Calculated properties

Calculations on SiTeSe (space group I212121) with r2SCAN+rVV10 yield an incompressibility of 24 GPa.
Calculations on HfNbCu (space group P4/nmm) with r2SCAN meta-GGA yield an incompressibility of 145 GPa.
Calculations on intermetallic MnAg2 (space group No. 129) with r2SCAN meta-GGA yield an incompressibility of 96 GPa.
With r2SCAN meta-GGA, we obtain for lanthanum lutetium scandium oxide (LaLuSc2O6) (space group No. 26) an incompressibility of 173 GPa.
Calculations on rhombohedral HgMnO3 with r2SCAN meta-GGA yield an incompressibility of 205 GPa.
With r2SCAN meta-GGA, we obtain for intermetallic Ti2ZnAl3 (space group No. 65) an incompressibility of 117 GPa.
Calculations on magnesium aluminum titanium oxide (MgAl2Ti3O10) (space group No. 2) with r2SCAN meta-GGA yield an incompressibility of 197 GPa.
Calculations on MgZr4N6 (space group C2/m) with r2SCAN meta-GGA yield an incompressibility of 185 GPa.
With DFT (PBEsol), we obtain for lutetium hafnium nitride (Lu3HfN4) (space group No. 221) an incompressibility of 213 GPa.
Calculations on NaCa2Lu2AsSe2S2 (space group No. 12) with r2SCAN+rVV10 yield an incompressibility of 62 GPa.
Calculations on cesium potassium tin antimonide (CsKSn2Sb2) (space group No. 156) with r2SCAN+rVV10 yield an incompressibility of 25 GPa.
Calculations on NdPdSn (space group P-62m) with r2SCAN meta-GGA yield an incompressibility of 95 GPa.
Calculations on ordered Ge0.25Si0.75O2 (space group No. 154) with r2SCAN meta-GGA yield an incompressibility of 42 GPa.
With r2SCAN meta-GGA, we obtain for iron vanadium silicide (Fe2VSi) (space group No. 225) an incompressibility of 209 GPa.
As measured, ZrCo (Pm-3m) has a bulk modulus of 140 GPa (polycrystal, 296 K, ultrasonic). Calculations on B2 ZrCo with r2SCAN meta-GGA yield an incompressibility of 133 GPa.
Calculations on TmZrPtAgSn2 (space group No. 160) with r2SCAN+rVV10 yield an incompressibility of 113 GPa.
Calculations on Ag2ZnSiO4 (space group No. 82) with r2SCAN meta-GGA yield an incompressibility of 118 GPa.
Calculations on aluminum molybdenum rhenium oxide (AlMoReO6) (space group No. 102) with r2SCAN meta-GGA yield an incompressibility of 274 GPa.
Calculations on TlGa3Al4I16 (space group P1) with r2SCAN meta-GGA yield an incompressibility of 6 GPa.
With DFT (PBEsol), we obtain for ScNb2MoC3H (space group No. 123) an incompressibility of 269 GPa.
In experiments on MnB4 (monoclinic, Peierls-distorted, P21/c), the bulk modulus is 254 GPa (synchrotron powder X-ray diffraction in diamond anvil cell). Calculations on manganese boride (MnB4) (space group No. 194) with r2SCAN meta-GGA yield an incompressibility of 270 GPa.
As measured, WSi2 (I4/mmm) has a bulk modulus of 222 GPa. With r2SCAN meta-GGA, we obtain for WSi2 (space group P6222) an incompressibility of 235 GPa.
Calculations on Ca8Cr3RhV4O24 (space group No. 2) with r2SCAN+U yield an incompressibility of 193 GPa.
With r2SCAN+rVV10, we obtain for magnesium niobium oxide (Mg3Nb6O11) (space group No. 164) an incompressibility of 201 GPa.